PtCuSn2 in Pnnm, (010) surface, 3.6 Å film; PBE; mean distance to the nearest neighbour: 2.652 Å; distance between the film's outermost nuclei: 1.795 Å; shortest distance between two atoms: 2.651 Å
rhombohedral LaGaO3, (11-20) surface, 5.6 Å slab; RPBE; electron affinity: 2.50 eV
GaAl3As4 in #10, Si replacing Al (site 3 of 3), 1 in every 12 substituted; PBE; density of states within about 0.4 eV of the Fermi level: 0.324 states/eV per atom
Ba4TiSn3O12 in Im-3m; rigid-ion Morse (force field); volume: 13.7 Å³/atom
Sn2S3Te in #46; r2SCAN; lattice constant a: 7.854 Å; lattice constant b: 10.65 Å; lattice constant c: 7.521 Å
Cs2O in #166; PBE (remark: doubtful); lattice constant c: 22.76 Å; vs experiment: a = 4.256, c = 18.99 Å (X-ray powder diffraction)
Ge5Si in #4, Bi replacing Si, 1 in every 4 substituted; GFN1-xTB (tight binding); calculated gap between filled and empty levels: 0.000 eV
ScGa2AlN4 in #8; PBE; density: 5.611 g/cm³; mean distance to the nearest neighbour: 2.080 Å; lattice constant a: 10.06 Å; lattice constant b: 3.047 Å; lattice constant c: 5.244 Å; β of the conventional cell: 100.0 °